Computed values

| Crystal | Space group | System | experimental value | Theory | Remark | Result |
|---|---|---|---|---|---|---|
| HfW2O8 | C2/m | - | - | DFT-r2SCAN | - | elongation of the crystal's equilibrium form 1.26; Wulff shape flatness 2.39; Wulff area fraction of the main facet family 50 %; average surface energy γ_avg of the Wulff particle 0.42 J/m²; formation energy of a 5-nanometer particle -2.620 eV atom⁻¹; ECS sphericity 0.77 |
| Li2SnSe3 | Cmc21 | - | - | r2SCAN+rVV10 | - | formation energy from the elements -0.93 eV atom⁻¹ |
| CsCuTe | Pmma | - | - | HSEsol | - | atomic volume 37.1 Å³/atom |
| La2MgZrO6 | P21/c | - | - | G₀W₀@r2SCAN (with r2SCAN's spin-orbit coupling added) | - | calculated spin-orbit-corrected G0W0 minimum direct gap 7.17 eV; calculated G₀W₀+SOC gap difference Eg(direct) − Eg(fundamental) 0.03 eV |
| TaPd3 | P6_3/mmc | - | TaPd3 (I4/mmm): formation enthalpy = -144.4 kJ/mol (direct synthesis calorimetry at 1473 K) | DFT-r2SCAN | - | formation energy from the elements -0.44 eV atom⁻¹ |
| La5Ag2Sb | I4/mcm | compare: mixture | - | PBEsol against the same mixture relaxed again | - | PBEsol energy relative to the mixture of competing phases 32 meV/atom |
| Rb3NaRuBr6 | R-3c | - | - | r2SCAN+rVV10 | - | modulus of elasticity in shear 13 GPa; E-modulus 31 GPa |
| CuAlBPN4 | I-4 | - | - | DFT-r2SCAN | - | modulus of elasticity in shear 163 GPa; E-modulus 406 GPa |
| TaNbC | Pnma | neutral C vacancy, under carbon-rich conditions | - | DFT-r2SCAN | - | E_f 3.29 eV |
| Tl2LaCl5 | Pnma | - | - | r2SCAN+rVV10 | - | modulus of elasticity in shear 11 GPa; E-modulus 30 GPa |
| HfZr3O | Pm-3m | - | - | r2SCAN+rVV10 | - | total magnetic moment per atom 0.00 μB/atom |
| WTe5S4O30 | P-1 | - | - | r2SCAN+D4 | - | atomic volume 12.4 Å³/atom |
| GdTaO4 | P2/c | - | - | DFT-r2SCAN | - | density 8.81 g/cm3; E_compound − E_competing phases -63 meV/atom; cohesive energy Ec 7.40 eV atom⁻¹ |
| Ca6La14BeSn7O42 | R3 | - | - | DFT-HSE06 | - | calculated energy gap 5.63 eV |
| NaLiCa2Lu2Si2O8F4 | P2_1 | - | - | DFT-r2SCAN | - | atomic volume 13.3 Å³/atom |
| Hg3CdTe2S2 | C2 | - | - | DFT-HSE06 | - | calculated energy gap 0.45 eV |
| ordered Zr0.5Ti0.5B2 | P6/mmm | - | - | DFT-r2SCAN | - | total magnetic moment per atom 0.00 μB/atom |
| CaRhPdSi | Cmcm | - | - | DFT-r2SCAN | - | formation energy from the elements -0.97 eV atom⁻¹ |
| NaCaPt6Cu2B2 | P6/mmm | (10-11) surface | - | DFT-r2SCAN | - | surface formation energy 1.44 J/m² |
| NdCo2Al | Pmma | - | - | DFT-r2SCAN | 4f moments left out; the magnetic order is undecided | maximum local magnetic moment 1.97 μ_B; spontaneous magnetization 0.58 T; absolute value of the spin polarization at EF 12 %; energy of the lowest non-ferromagnetic order relative to the ferromagnetic state 2.4 meV per magnetic atom |
| Ta2O3 | P4/mmm | - | - | DFT-r2SCAN | - | formation energy from the elements -2.54 eV atom⁻¹ |
| GeNb2Te4 | P2_1/c | - | - | r2SCAN+rVV10 | - | atomic volume 26.4 Å³/atom |
| B2 RuAl | Pm-3m | - | resistivity = 14.3 μΩ cm (polycrystal, 300 K, van der Pauw) | DFT-r2SCAN | - | bulk resistivity at room temperature 6.8 μΩ cm |
| MgSc2Se4 | Pmma | - | MgSc2Se4 (Fd-3m): band gap = 2.3 eV (powder, optical absorption) | DFT-HSE06 | - | calculated smallest valence-to-conduction band separation at the same k-point 1.47 eV |